Computed values

W12ZnC11 (P-6m2) | r2SCAN | E<sub>form</sub> -0.14 eV atom⁻¹
TlSnF<sub>3</sub> (R3c) | HSE06 | calculated minimum direct energy gap 4.06 eV
H–Si–NH–Si(O)(O)–SH dimer under −1% strain | Quantum ESPRESSO (PBE, equivalent core) | N 1s chemical shift -0.13 eV
Na<sub>3</sub>DyCl<sub>6</sub> (P-31c), element: Na, temperature: 600, vacancies: 2 | PET-OMat corrected by r²SCAN+rVV10, by classical dynamics | activation energy of sodium self-diffusion with 2% vacancies on the sodium sublattice from molecular dynamics with a DFT-corrected interatomic potential 0.46 eV
YRhO3 (R-3c) | r2SCAN | total magnetic moment per atom 0.00 μB per atom
NiInAsO<sub>6</sub> (P312) | r²SCAN+rVV10 | E<sub>form</sub> -1.45 eV atom⁻¹
PbIBr (Pnma) | r²SCAN+rVV10 | E<sub>form</sub> -0.90 eV atom⁻¹
In-doped Cu (0.11% In, grain size d = 200 nm, Σ5(310) GBs) | VASP (PBEsol) with Borisov's relation | host-metal activation energy in the covered boundary 1.07 eV | grain-interior solute concentration 0.054 at% | segregation energy E<sub>seg</sub> -0.925 eV | log10 of the time-to-failure (TTF) in h 2.96
BaLaAl<sub>4</sub> (P6/mmm) | r2SCAN | volume 28.7 Å^3/atom
Si: the Si(001) surface with 1 Br, 1 P and 1 Si added, structure 528bdc | Our DFT code (PBEsol) | E − E<sub>start</sub> -0.44 eV
platinum (100) coated with MgO, then NiO, then MgO at a strain of +2% | PBE+U | Φ 3.47 eV | ordering energy E<sub>ord</sub> 83.4 meV | stress in the film -10.2 N/m | ideal work of separation 0.760 J/m²
RaPtP (P213), (100) surface | r2SCAN | surface energy 0.67 J/m²
(113)-oriented Ni<sub>2</sub>RuZnGa<sub>2</sub> surface (Amm2) | RPBE | H adsorption energy (RPBE) -0.43 eV | CH<sub>3</sub> adsorption energy (RPBE) 0.84 eV | E<sub>ads</sub>(H) − E<sub>ads</sub>(CH<sub>3</sub>) (RPBE) -1.27 eV
GdNiAl4Ge2 (R-3m) | r2SCAN | E<sub>form</sub> -0.55 eV atom⁻¹
Zn-doped (10^17 cm⁻³) GaSb alloyed with 40% AlSb and grown at 700 °C with an anion share of 0.4 | VASP (PBEsol) | common logarithm of the number of holes per cubic centimeter 17.64 | acceptor level above the valence band maximum 0.0184 eV | common logarithm of the compensating charge per cubic centimetre 14.71 | dopant supersaturation -1.13 eV
LiLaTi<sub>2</sub>O<sub>6</sub> (Cmcm) | r2SCAN | E<sub>form</sub> -3.33 eV atom⁻¹
Cs<sub>2</sub>BeSiO<sub>4</sub> (F-43m) | DD-r²SCANH with spin-orbit coupling | calculated electronic band gap 8.81 eV
ThGeO4 (I41/amd) | r2SCAN | volume 14.4 Å^3/atom [lab value: volume = 14.24 Å³/atom (diffraction)]
Al2O3: the α-Al2O3(0001) surface with 1 C, 1 F, 1 O and 1 H added, structure 3b403e | Our DFT code (PBEsol) | E − E<sub>start</sub> -8.35 eV
Pd<sub>3</sub>Cu on Ru/Pt(111) | VASP (RPBE) | d-band centroid -2.03 eV
Ca2(PO4)I (P21/c) | r2SCAN | energy gain upon hole self-trapping 0.54 eV | self-trapped hole level depth 1.77 eV
BiICl<sub>2</sub> (P-1) | vdW-DF3-opt2 | total magnetic moment per atom 0.00 μB per atom
LiSnBr<sub>3</sub> (R3c) | r²SCAN+rVV10 | total magnetic moment per atom 0.00 μB per atom
fluorite-type PtSn2 (Fm-3m) | r²SCAN+rVV10 | E<sub>form</sub> -0.45 eV atom⁻¹